| formula | space group | case | measured | method | remark | calculated energy gap [eV] |
|---|---|---|---|---|---|---|
| cadmium antimonide (CdSb) | Pbca, orthorhombic | - | band gap = 0.45 eV (298 K) | PBE | - | 0.00 |
| rocksalt lanthanum antimonide | Fm-3m, cubic | - | band gap = 0 eV (NaCl type, a metal, no gap) | B3LYP | - | 0.38 |
| rocksalt barium telluride | - | after r2SCAN+rVV10 structural relaxation | - | HISS | - | 2.53 |
| defect chalcopyrite mercury thiogallate | I-4, tetragonal | - | band gap = 2.84 eV (300 K, same data interpreted as direct gap, unpolarized, optical measurements) | PBEsol | - | 1.60 |
| Ba2SmInTe5 | Cmc21, orthorhombic | after r2SCAN+rVV10 structural relaxation | - | HSE06 | 4f levels left out | 1.34 |
| Th2Se5 | Pbcn, orthorhombic | r2SCAN-optimized structure | - | PBE0 | - | 1.93 |
| orthorhombic perovskite lanthanum scandate | - | - | band gap = 6.0 eV (onset of optical conductivity) | revTPSS | - | 4.10 |
| CdI2-type germanium diiodide | - | after r2SCAN+rVV10 structural relaxation | band gap = 2.59 eV (optical measurement) | G0W0@r2SCAN | - | 2.86 |
| full-Heusler Ru2VGe | - | - | - | r2SCAN+D4 | - | 0.00 |
| NaSc(SeO3)2 | Pnma, orthorhombic | r2SCAN-optimized structure | optical gap = 5.5 eV (298 K, UV-vis diffuse reflectance) | G0W0@HSE06 | - | 7.00 |
| Sm4GaSbS9 | Aea2, orthorhombic | r2SCAN-optimized structure | optical gap = 2.23 eV (orthorhombic) | HSE06 | 4f levels left out | 3.08 |
| B20 MnSi | P213 | - | band gap = 0 eV (a metal, no gap) | PBE0 | - | 0.00 |
| Na2CdSnS4 | C2 | - | - | HSE06 | - | 3.07 |
| CaIrO3 | Cmcm | - | band gap = 0.34 eV (post-perovskite, resistivity) | LAK | - | 0.60 |
| cubic cesium silver indium chloride | - | - | - | LAK | - | 2.06 |
| Ag7AsS6 | P213, cubic | r2SCAN-optimized structure | - | HLE17 | - | 0.91 |
| α-strontium metatantalate | - | r2SCAN-optimized structure | band gap = 4.4 eV (orthorhombic) | QSGW with the vertex | - | 6.29 |
| defect chalcopyrite zinc gallium selenide | - | - | band gap = 2.2 eV (defect chalcopyrite, 298 K, approximate) | HSEsol | - | 2.51 |
| Na3WO4Cl | P4/nmm, tetragonal | r2SCAN-optimized structure | - | PBEsol with its own U and V | - | 4.69 |
| argyrodite (Ag8GeS6) | - | r2SCAN-optimized structure | band gap = 1.39 eV (single crystal, photocurrent quantum yield spectra) | B3LYP | - | 1.88 |
| Na2Ti6O13 | C2/m | on the r2SCAN structure | band gap = 3.5 eV (powder) | DD-RSH-CAM | - | 6.04 |
| hexagonal lanthanum oxysulfide | - | - | - | PBEsol | - | 2.97 |
| K3Ta2AsS11 | Cc, monoclinic | - | optical gap = 2.21 eV (powder, electronic absorption spectroscopy) | LAK | - | 2.35 |
| gadolinium cuprate (Gd2CuO4) | I4/mmm, tetragonal | - | band gap = 1.41 eV (powder, diffuse reflectance) | HSE06 | - | 2.48 |